DFT results

formula	system	experimental value	method	cell length a [angstrom]	lattice parameter b [angstrom]	c [angstrom]	ρ [g/cc]	average nearest-neighbor distance [angstrom]	minimum first-shell distance around Mg [angstrom]
olivine dimagnesium silicate	at 4.5 gigapascals	Mg2SiO4 (Pnma): a = 10.187, b = 5.977, c = 4.75 Å (298 K, diffraction, on the paper's own axes); Mg2SiO4 (Pnma) at ambient pressure: density = 3.2 g/cm³ (theoretical density)	GGA-PBEsol	10.05	5.912	4.727	3.328	1.752	2.017